First-principles data

Compound	Space group	Case	Functional	Remark	Result	experimental value
TiCoSi (titanium cobalt silicide)	P$\bar{6}$2m	(10$\bar{1}$0) surface, 10.3 Å thin film	PBEsol	-	specific surface energy 3.09 J/m^2	-
Sc$_{3}$InN$_{4}$ (scandium indium nitride)	P4/mmm	(110) surface, 11.4 Å thin film	PET-OMAD-S (machine-learned potential)	-	specific surface energy 1.17 J/m^2	-
In2Ga2AlAs5	Imm2	-	PBE	doubtful: the gap is so narrow that the bands may be inverted	hole effective mass (harmonic mean over directions) 0.053 m₀	-
TaVO$_{5}$ (tantalum vanadium oxide)	P2$_{1}$/m	-	r2SCAN+rVV10	-	theoretical energy gap 1.91 eV	-
SiC (carborundum)	Imm2	point defect N$_{C}$, biaxial ε$_{∥}$ = -3% on (110), 6.25% N	PBEsol	-	theoretical largest spacing between adjacent energy levels near the Fermi level 0.790 eV; theoretical electronic gap between occupied and empty levels 0.000 eV	undoped SiC (6H, P63mc): band gap = 2.86 eV (300 K)
Cd2ZnS2Se	P3m1	(11-20) surface, 8.3 Å film	PBE	-	ionization energy 5.88 eV	-
C6 Ge2 Si1 Sn3	Cm	(010) surface, 15.3 Å thin film	MACE-MPA-0+D3(BJ) (machine-learned potential)	-	specific surface energy 1.48 J/m^2	-
InGaTe$_{2}$ (indium gallium telluride)	R$\bar{3}$m	(11$\bar{2}$0) surface, 4.2 Å thin film	PBE	-	theoretical minimum direct band gap 0.427 eV	-
InGaSe$_{2}$ (indium gallium selenide)	-	2D sheet	HSE06	doubtful	electron affinity (EA) 4.02 eV	-
BN (boron nitride)	P$\bar{6}$m2	-	r2SCAN+rVV10	-	theoretical energy gap 4.87 eV	optical gap = 6.04 eV (deep-UV cryogenic micro-photoluminescence of the exciton)
ScInN2	P3m1	(11-20) surface, 8.9 Å film	PBEsol	-	ionization energy 4.61 eV	-
Br3 Cl3 Cs2 Ti1	R3m	(11$\bar{2}$0) surface, 3.7 Å thin film	HSE06	-	theoretical energy gap 3.25 eV	-